MgCdZnO<sub>3</sub> [P3m1, No. 156] | GGA-PBEsol | volume per atom 10.7 Å3/atom
beta-SnTe | GGA-PBE | volume per atom 32.6 Å3/atom [expt.: volume 31.11 Å³/atom (diffraction)]
α-cristobalite GeO2 [P41212] | MACE-MPA-0 (machine-learned potential) | volume per atom 16.1 Å3/atom [expt.: GeO2 (P42/mnm): volume 9.26 Å³/atom (diffraction)]
InGa<sub>2</sub>AlP<sub>4</sub> [Cm, No. 8] | r²SCAN | volume per atom 21.6 Å3/atom
HfZrSiGeO<sub>8</sub> [I-4m2, No. 119] | MACE-MPA-0 (machine-learned potential) | volume per atom 11.6 Å3/atom
HfZr2TiO8 [Amm2] | PET-MAD-S 1.6 (machine-learned potential) | volume per atom 11.0 Å3/atom
Hf3CN2 [P6322] | PET-OMAD-S (machine-learned potential) | volume per atom 11.7 Å3/atom
VW [Pm-3m, No. 221] | r²SCAN | volume per atom 14.5 Å3/atom
InGa2AlP2N2 [Pm] | GGA-PBEsol | volume per atom 16.3 Å3/atom
YNbO<sub>4</sub> [P2<sub>1</sub>, No. 4] | GGA-PBE | volume per atom 12.4 Å3/atom [expt.: YNbO4 (C2/c): volume 12.22 Å³/atom (diffraction)]
KNaIn<sub>2</sub>Te<sub>4</sub> [I422, No. 97] | r²SCAN | volume per atom 33.6 Å3/atom
MgZnTe<sub>2</sub> [P3m1, No. 156] | PET-OMat-S (machine-learned potential) | volume per atom 32.1 Å3/atom
wurtzite CuCl [P63mc] | GGA-PBE | volume per atom 20.1 Å3/atom [expt.: volume 21.25 Å³/atom (diffraction)]
WMo<sub>2</sub>Ge<sub>4</sub>Si<sub>2</sub> [C2/m, No. 12] | GGA-PBEsol | volume per atom 14.3 Å3/atom
akimotoite (MgSiO3) [R-3] | GGA-PBE | volume per atom 9.1 Å3/atom [expt.: volume 8.75 Å³/atom (diffraction)]
Rh<sub>2</sub>CdPbGe<sub>2</sub> [Cm, No. 8] | GGA-PBE | volume per atom 18.7 Å3/atom
HZn2AsO5 [P-1] | GGA-PBEsol | volume per atom 11.5 Å3/atom [expt.: volume 11.64 Å³/atom (diffraction)]
CdSnSb<sub>2</sub> [R3m, No. 160] | MACE-MPA-0 (machine-learned potential) | volume per atom 36.0 Å3/atom
SnSiO<sub>4</sub> [C222<sub>1</sub>, No. 20] | MACE-MPA-0 (machine-learned potential) | volume per atom 17.9 Å3/atom
GaAlN2 [P3m1] | PET-OMAD-S (machine-learned potential) | volume per atom 10.9 Å3/atom
InSb [I-4m2] | PBE+D3(BJ) | volume per atom 35.1 Å3/atom [expt.: InSb (F-43m): volume 33.85 Å³/atom (diffraction)]
Rb<sub>2</sub>Pd<sub>3</sub>Se<sub>4</sub> [Fddd, No. 70] | GGA-PBEsol | volume per atom 26.3 Å3/atom
LaLuY<sub>2</sub>O<sub>6</sub> [Cm, No. 8] | GGA-PBEsol | volume per atom 13.8 Å3/atom
Ta<sub>2</sub>Mo<sub>2</sub>O<sub>11</sub> [R-3m, No. 166] | PBE+D3(BJ) | volume per atom 15.7 Å3/atom
IrPtGe<sub>2</sub> [Pmn2<sub>1</sub>, No. 31] | LDA | volume per atom 15.5 Å3/atom
SnBiSbTe<sub>4</sub> [C2/m, No. 12] | rVV10 | volume per atom 34.8 Å3/atom
TaNb<sub>5</sub>CN<sub>2</sub> [Cm, No. 8] | GGA-PBE | volume per atom 13.7 Å3/atom
CsI<sub>3</sub> [Pnma, No. 62] | r²SCAN | volume per atom 50.0 Å3/atom [expt.: volume 47.45 Å³/atom (diffraction)]
SrSnS3 [Pnma] | r²SCAN | volume per atom 23.0 Å3/atom
LuCl<sub>3</sub> [C2/m, No. 12] | PBE+D3(BJ) | volume per atom 28.8 Å3/atom
Li<sub>2</sub>TaNbO<sub>6</sub> [R-3, No. 148] | MACE-MPA-0 (machine-learned potential) | volume per atom 11.0 Å3/atom
MgZnGa3AlO8 [R3m] | SevenNet-l3i5+D3(BJ) (machine-learned potential) | volume per atom 10.3 Å3/atom